Within r²SCAN+D3(BJ), orthorhombic YZr3 (Pmm2, #25) (remark: doubtful: the average over energy may be far from the value at the Fermi level itself, and can even change the other way) is found to have a density of states within about 0.2 eV of the Fermi level of 0.823 states/eV per atom and a mean Fermi velocity of 2.768 10⁵ m/s.
Within DFT-HSE06, rocksalt ScS (-2.25% strain along the [001] axis, no transverse cell relaxation) is found to have a density of states within about 0.2 eV of the Fermi level of 0.400 states/eV per atom, a mean Fermi velocity of 9.431 10⁵ m/s, an energy relative to the unstrained cell of 7.631 meV/atom and a uniaxial stress, positive in tension of -6.579 GPa.
trigonal Ru2Ni (P-3m1, #164) was studied in MS2, where its density of states within about 0.2 eV of the Fermi level equals 1.369 states/eV per atom and its mean Fermi velocity equals 3.688 10⁵ m/s.
1T-TiTe2 (P-3m1, #164) ([1-100]–[11-20] shear strain: +1.5%) was studied in HSE06+D3(BJ), where its density of states within about 0.2 eV of the Fermi level equals 0.319 states/eV per atom, its mean Fermi velocity equals 5.426 10⁵ m/s, its energy relative to the unstrained cell equals 0.749 meV/atom and its shear stress equals 0.630 GPa.
Within DFT-PBEsol, rhombohedral Ti3S (R-3c, #167) is found to have a density of states within about 0.2 eV of the Fermi level of 0.978 states/eV per atom, a shear modulus (Hill average) of 30.72 GPa, a Young's modulus (Hill average) of 85.29 GPa, an elastic constant C11 of 195.0 GPa, an elastic constant C12 of 98.49 GPa and an elastic constant C13 of 99.21 GPa.
Within AM05, Pb2FeWO6 (Fm-3m) (on the lattice of Ba2FeWO6) is found to have a density of states within about 0.2 eV of the Fermi level of 0.262 states/eV per atom, a spin polarisation near the Fermi level of -100 % and a largest spin moment on one atom of 3.691 μB.
tetragonal Pb4CGe3 (P-4m2, #115) ((001) plane strained biaxially by +1.5%) was studied in DFT (LDA), where its density of states within about 0.2 eV of the Fermi level equals 0.264 states/eV per atom.
Within DFT-r2SCAN, TiNb2Mo (Fm-3m) is found to have a density of states within about 0.2 eV of the Fermi level of 1.454 states/eV per atom, a mean Fermi velocity of 4.525 10⁵ m/s, a shear modulus (Hill average) of 39.61 GPa, a Young's modulus (Hill average) of 110.7 GPa, an elastic constant C11 of 260.2 GPa and an elastic constant C12 of 140.8 GPa.
Within MS2, orthorhombic V3B4 (Immm, #71) (in the unit cell of Mo3B4) is found to have a density of states within about 0.2 eV of the Fermi level of 0.475 states/eV per atom.
cubic Co2MnIn (Fm-3m, #225) was studied in DFT-HSE06, where its density of states within about 0.2 eV of the Fermi level equals 0.244 states/eV per atom, its spin polarisation near the Fermi level equals -1.26 % and its largest spin moment on one atom equals 4.176 μB.
Within DFT-PBEsol, tetragonal ZnAl2SnBi4 (I-42m, #121) is found to have a density of states within about 0.2 eV of the Fermi level of 0.066 states/eV per atom, a shear modulus (Hill average) of 19.01 GPa, a Young's modulus (Hill average) of 49.46 GPa, an elastic constant C11 of 57.97 GPa, an elastic constant C12 of 33.91 GPa and an elastic constant C13 of 32.58 GPa.
Within DFT-r2SCAN, hexagonal ZnNi2Cu3 (P6/mmm, #191) is found to have a density of states within about 0.2 eV of the Fermi level of 0.470 states/eV per atom.
rhombohedral BaRhZn2 (R-3m, #166) was studied in HSE03+SOC, where its density of states within about 0.2 eV of the Fermi level equals 0.408 states/eV per atom.
TaCuSi2 (P4/nmm) (on the lattice of HfCuSi2) was studied in r²SCAN+SOC, where its density of states within about 0.2 eV of the Fermi level equals 0.222 states/eV per atom.
tetragonal Pt2CdCu (P4/mmm, #123) was studied in r²SCAN+D3(BJ)-ATM+SOC, where its density of states within about 0.2 eV of the Fermi level equals 0.413 states/eV per atom and its mean Fermi velocity equals 6.954 10⁵ m/s.
Within DFT-r2SCAN, tetragonal BaLa2Cu (P4mm, #99) (in the unit cell of BaLa2Ag) is found to have a density of states within about 0.2 eV of the Fermi level of 1.355 states/eV per atom, a mean Fermi velocity of 2.642 10⁵ m/s, a Drude plasma energy (mean over directions) of 3.223 eV, a Drude plasma energy (in the basal plane) of 3.370 eV, a Drude plasma energy (along c) of 2.907 eV and a resistivity times mean free path, ρλ (mean over directions) of 16.29 10⁻¹⁶ Ω m².
Within WC, cubic YScZnIn (F-43m, #216) is found to have a density of states within about 0.2 eV of the Fermi level of 0.785 states/eV per atom and a mean Fermi velocity of 2.836 10⁵ m/s.
Within LAK, tetragonal SrPd2P2 (P4/mmm, #123) is found to have a density of states within about 0.2 eV of the Fermi level of 0.331 states/eV per atom.
tetragonal IrPd2NiGe2 (P-4m2, #115) was studied in AM05, where its density of states within about 0.2 eV of the Fermi level equals 0.373 states/eV per atom.
hexagonal Hf2CSb (P63/mmc, #194) was studied in WC, where its density of states within about 0.2 eV of the Fermi level equals 0.455 states/eV per atom.
tetragonal FeAu3 (I4/mmm, #139) was studied in DFT-HSE06, where its density of states within about 0.2 eV of the Fermi level equals 0.227 states/eV per atom, its spin polarisation near the Fermi level equals 6.26 % and its largest spin moment on one atom equals 3.634 μB. Measurements on FeAu3 (alloy, Fm-3m) find an ordered moment of 3 μB (for Fe, SQUID magnetometry).
Within DFT-HSE06, monoclinic SbTe5 (P2/m, #10) ((001) plane strained biaxially by +1%) (remark: doubtful: the k-mesh, or the interpolation on it, may be too coarse) is found to have a density of states within about 0.2 eV of the Fermi level of 0.362 states/eV per atom.
hexagonal SrCuGe (P-6m2, #187) was studied in DFT-PBEsol, where its density of states within about 0.2 eV of the Fermi level equals 0.608 states/eV per atom, its mean Fermi velocity equals 4.754 10⁵ m/s, its Drude plasma energy (mean over directions) equals 4.739 eV, its Drude plasma energy (in the basal plane) equals 5.575 eV, its Drude plasma energy (along c) equals 2.280 eV and its resistivity times mean free path, ρλ (mean over directions) equals 14.13 10⁻¹⁶ Ω m².
Within HSE12, cubic PtMn (Pm-3m, #221) (remark: not the ground state) is found to have a density of states within about 0.2 eV of the Fermi level of 0.267 states/eV per atom, a spin polarisation near the Fermi level of -8.87 % and a largest spin moment on one atom of 4.394 μB. Experiment gives PtMn (P4/mmm) an ordered moment of 4.3 μB (for Mn, neutron diffraction).
Within vdW-DF2, tetragonal RuIrGeSi (P4mm, #99) is found to have a density of states within about 0.2 eV of the Fermi level of 0.483 states/eV per atom and a mean Fermi velocity of 4.919 10⁵ m/s.
hexagonal ZrTiGe (P-62m, #189) was studied in DFT-r2SCAN, where its density of states within about 0.2 eV of the Fermi level equals 0.572 states/eV per atom.
Within DFT-PBEsol, Mg2NiN2 (C2/m) (+3% biaxial strain in the (001) plane) is found to have a density of states within about 0.2 eV of the Fermi level of 0.216 states/eV per atom, an energy relative to the unstrained cell of 15.35 meV/atom and a mean in-plane stress, positive in tension of 6.655 GPa.
Within SOGGA11, Ni4InSb (C2/m) (on the lattice of Ni4AgSb) is found to have a density of states within about 0.2 eV of the Fermi level of 0.783 states/eV per atom.
orthorhombic NbTi2CN2 (Amm2, #38) was studied in SCAN, where its density of states within about 0.2 eV of the Fermi level equals 0.641 states/eV per atom.
tetragonal YTi2Rh3 (P4/mmm, #123) was studied in DFT-HSE06 (remark: doubtful), where its density of states within about 0.2 eV of the Fermi level equals 0.273 states/eV per atom.
tetragonal Ti2Ag (I4/mmm, #139) (+1% axial strain in the [100] direction) was studied in DFT-r2SCAN, where its density of states within about 0.2 eV of the Fermi level equals 0.544 states/eV per atom, its mean Fermi velocity equals 3.865 10⁵ m/s, its energy relative to the unstrained cell equals 0.442 meV/atom and its uniaxial stress, positive in tension equals 1.192 GPa.
tetragonal Hf2MoIn (P4/mmm, #123) was studied in SCAN, where its density of states within about 0.2 eV of the Fermi level equals 0.505 states/eV per atom and its mean Fermi velocity equals 4.473 10⁵ m/s.